Simulation summary

When Sr2Y2NaAgSe6 [Amm2, #38] is calculated with MACE-MPA-0 (machine-learned potential) (remark: without LO-TO splitting), the maximum zone-center phonon frequency (no LO-TO splitting) is 252 cm⁻¹.
When the zinc tungsten oxide ZnWO4 [P2/c, #13] (+2.4% strain applied along the [001] axis) is calculated with r2SCAN meta-GGA (remark: without LO-TO splitting), the maximum zone-center phonon frequency (no LO-TO splitting) is 900 cm⁻¹. Experimentally, unstrained ZnWO4 (wolframite, monoclinic, P2/c) has a highest zone-centre phonon of 908 cm⁻¹ (powder, 300 K, Raman scattering).
We ran GFN1-xTB (tight binding) on ordered Sn0.1Si0.3Ge0.6 [Cm, #8] (remark: without LO-TO splitting) and found that its maximum zone-center phonon frequency (no LO-TO splitting) is 348 cm⁻¹.
We ran r²SCAN+D3(BJ) on C5N4 [R3c, #161] (remark: without LO-TO splitting) and found that its maximum zone-center phonon frequency (no LO-TO splitting) is 2364 cm⁻¹.
When intermetallic MgNi3Ag2 [P-3m1, #164] is calculated with PET-OMat-S (machine-learned potential) (remark: without LO-TO splitting), the maximum zone-center phonon frequency (no LO-TO splitting) is 280 cm⁻¹.
When the ruthenium tungsten nitride RuW2N3 [R32, #155] is calculated with DFT (PBEsol) (remark: without LO-TO splitting), the maximum zone-center phonon frequency (no LO-TO splitting) is 602 cm⁻¹.
We ran r2SCAN meta-GGA on the tantalum aluminum carbide Ta3AlC [Cmcm, #63] (same cell size and shape as Ta3GaC) (remark: without LO-TO splitting) and found that its maximum zone-center phonon frequency (no LO-TO splitting) is 728 cm⁻¹.
When intermetallic Ti3WAl2 [P4/mmm, #123] is calculated with DFT (PBEsol) (remark: without LO-TO splitting), the maximum zone-center phonon frequency (no LO-TO splitting) is 330 cm⁻¹.